Computed values

According to r²SCAN, Nb6Mn3O11 (P-3m1, #164) has an E_f of -2.38 eV/atom.
According to r²SCAN, Fe5Si2B (I4/mcm, #140) has an E_f of -0.22 eV/atom.
According to r²SCAN, TlSmS2 (R-3m) has an E_f of -1.71 eV/atom.
At the r²SCAN level, Pb3SnO8 (P3221) shows an E_f of -0.84 eV/atom.
According to r²SCAN, NiTi4C2 (Cmcm, #63) has an E_f of -0.72 eV/atom.
According to r²SCAN+rVV10, Sn2Te3 (Pnma, #62) has an E_f of -0.19 eV/atom.
According to r²SCAN, Ag8Y (I4/mmm, #139) has an E_f of -0.05 eV/atom.
According to r²SCAN+rVV10, NiLa (Cmcm, #63) has an E_f of -0.25 eV/atom. In the lab, it shows a formation enthalpy of -49.6 kJ/mol (298 K, high temperature calorimetry).
According to r²SCAN+rVV10, AlBiTe (Pnma, #62) has an E_f of -0.29 eV/atom.
According to r²SCAN, Pt3Ga (P4/mbm) has an E_f of -0.48 eV/atom. In the lab, Pt3Ga (Pm-3m) shows a formation enthalpy of -165 kJ/mol (powder, direct synthesis calorimetry at 1373 K).
At the r²SCAN level, VIn7Cu16O32 (C2, #5) shows an E_f of -1.14 eV/atom.
At the HSE06 level, Cd15SrO16 (Im-3m, #229) shows an E_f of -1.14 eV/atom.
At the r²SCANh level, NiZn16Tl15Li16S32 (P1, #1) shows an E_f of -0.95 eV/atom.
According to r²SCAN, wurtzite-derived zinc antimony nitride (Cmc21, #36) has an E_f of 0.02 eV/atom.
At the r²SCAN level, Ni9Ca5As7 (P-6, #174) shows an E_f of -0.71 eV/atom.
At the r²SCAN+rVV10 level, Sc2Co (I4/mcm) shows an E_f of -0.13 eV/atom. Experiment gives it a formation enthalpy of -80.09 kJ/mol (powder, direct synthesis calorimetry).
At the r²SCAN level, Mn4NbTi5 (P4/mmm, #123) shows an E_f of -0.08 eV/atom.
According to r²SCAN, Zn7La8C8Sb (Cm, #8) has an E_f of -0.41 eV/atom.
At the r²SCAN level, dipotassium acetylide (I41/acd, #142) shows an E_f of 0.14 eV/atom.
According to HSE06+D3, AlLiTeSe (Cc, #9) has an E_f of -1.01 eV/atom.
At the r²SCAN level, FeCu4S4 (I-42m, #121) shows an E_f of -0.39 eV/atom.
At the r²SCAN+D4 level, lithium tellurite (C2/c, #15) shows an E_f of -1.80 eV/atom.
According to r²SCAN, Zn3Se2S (Cc, #9) has an E_f of -0.89 eV/atom.
At the optB86b-vdW level, ScSF (Pmmn, #59) shows an E_f of -2.86 eV/atom.